At the PBE+D3(BJ) level, Al4N3As (space group P3m1, No. 156) (remark: doubtful: the cell may not be fully relaxed) shows a formation energy of -0.65 eV/atom.
According to PBEsol, In3ScN4 (space group Pm) has a formation energy of -0.42 eV/atom.
At the PBE level, In2PAs (space group P-4m2, No. 115) shows a formation energy of -0.23 eV/atom.
At the SevenNet-l3i5 (machine-learned potential) level, LiBiS3 (space group R-3c) (remark: doubtful: it relaxed to a cell whose proportions differ from the given one's by over 8%) shows a formation energy of -0.20 eV/atom.
At the r²SCAN level, NaScBi2As2 (space group Pmm2, No. 25) shows a formation energy of -0.46 eV/atom.
At the PET-MAD-S 1.6 (machine-learned potential) level, a sheet of ScNbSe2Te2 shows a formation energy of -1.01 eV/atom.
According to revTPSS, SnH (space group P4_2/mmc, No. 131) (remark: doubtful: it includes the strain energy of another functional's geometry) has a formation energy of 0.41 eV/atom.
At the MS2 level, PtSi (platinum silicide) (space group F-43m, No. 216) (remark: doubtful: it includes the strain energy of another functional's geometry) shows a formation energy of -0.07 eV/atom. In the lab, PtSi (Pnma) shows a formation enthalpy of -120 kJ/mol (298.15 K).
According to revTPSS, GeSSe (space group P3m1) (remark: doubtful: it includes the strain energy of another functional's geometry) has a formation energy of -0.21 eV/atom.
At the TPSS level, CoPd3Ni2Si3 (space group I-4m2, No. 119) (remark: doubtful: it includes the strain energy of another functional's geometry) shows a formation energy of -0.08 eV/atom.
According to PBE, Er9V4B (space group Cmcm, No. 63) has a formation energy of 0.15 eV/atom.
According to PBE, K2PbHfO4 (space group P-3m1, No. 164) (remark: doubtful: it includes the strain energy of another functional's geometry) has a formation energy of -1.55 eV/atom.
According to PBE, Pd4GeSi3 (space group Pmc2_1, No. 26) (remark: doubtful: it includes the strain energy of another functional's geometry) has a formation energy of -0.47 eV/atom.
At the PBE level, Al3InN4 (space group I4/mmm, No. 139) (remark: doubtful: it includes the strain energy of another functional's geometry) shows a formation energy of -0.81 eV/atom.
According to PBE, beta-tin(IV) nitride (space group P6_3/m, No. 176) has a formation energy of 0.35 eV/atom.
According to PBE+U, GdLaNi7 (space group R-3m) has a formation energy of -0.33 eV/atom.